First-principles data

crystal	symmetry	system	functional	remark	result	experiment
Ta₄AlC₃ MAX phase	-	-	AM05	-	G_iso 160 GPa; polycrystalline Young's modulus E 397 GPa; Poisson coefficient ν in the isotropic approximation 0.239; stiffness matrix element C11 483 GPa; stiffness matrix element C12 141 GPa; stiffness matrix element C13 150 GPa	shear modulus 132 GPa, Young's modulus 324 GPa (β, 413 MAX phase), Poisson's ratio 0.23 (β)
Cs₃Bi₂I₆Cl₃	P-3m1, trigonal	-	r2SCAN+rVV10	-	a 8.231 Å; unit cell dimension c 9.941 Å	a = 8.244, c = 10.034 Å (trigonal layered <111> halide perovskite, 300 K, synchrotron powder XRD refinement)
SrGa₂O₄	P2₁/c, monoclinic	-	HSE06 hybrid DFT	of the electrons alone, at long wavelengths	refractive index 1.74; Δn 0.0386	-
tetragonal ZnF₂	-	-	DFT (PBEsol)	-	ε∞ 2.61	-
InAlP₂	I-42d, tetragonal	-	PBE0	-	calculated electronic band gap 3.01 eV	In0.5Al0.5P (zincblende random alloy, F-43m): smallest direct gap 2.6 eV (film, low-temperature optical absorption)
Na₃MoO₄Cl	P4/nmm, tetragonal	r2SCAN-optimized structure	G0W0 and the Bethe-Salpeter equation, for the lowest exciton, which may be dark or indirect	-	calculated optical gap 4.58 eV	-
beta-GeS₂	P2₁/c, monoclinic	r2SCAN+rVV10 optimized structure	HISS	-	calculated electronic band gap 3.99 eV	GeS2 (amorphous): optical gap 3.2 eV (298 K, approximate)
Li(H₂SeO₃)(HSeO₃)	Pc, monoclinic	-	HSE06 hybrid DFT	-	a 5.488 Å; lattice parameter b 8.461 Å; unit cell dimension c 7.121 Å; unit cell parameter beta 123.08 deg	-
BaMnF4	Cmc21	-	r2SCAN, Reuss's bound, as under hydrostatic pressure	-	bulk modulus B 53 GPa	-
LaVO₄	P2₁/c, monoclinic	-	BLYP	-	enthalpy of formation -3.19 eV/atom	-
body-centered tetragonal NbO₂	I4₁/a, tetragonal	-	DFT-LDA	-	calculated electronic band gap 0.37 eV	band gap 0.88 eV
rock-salt SrSe	Fm-3m	-	OFR2	-	G_iso 30.5 GPa; polycrystalline Young's modulus E 75.3 GPa; Poisson coefficient ν in the isotropic approximation 0.237; stiffness matrix element C11 110 GPa; stiffness matrix element C12 16.4 GPa; stiffness matrix element C13 16.4 GPa	-
BaB6	Pm-3m	-	r2SCAN meta-GGA	-	enthalpy of formation -0.50 eV/atom	formation enthalpy -79.6 kcal/mol (298 K)
alpha-SnSe	Pnma	-	optB86b-vdW	-	stiffness matrix element C33 39.7 GPa; stiffness matrix element C44 38.3 GPa; stiffness matrix element C66 15.3 GPa	-
pyrochlore Sn₂Ta₂O₇	-	-	r2SCAN meta-GGA	-	enthalpy of formation -2.37 eV/atom	-
TbPO₄	I4₁/amd, tetragonal	-	vdW-DF-cx	-	mean atomic volume 12.1 Å3/atom	volume 12.18 Å³/atom (diffraction)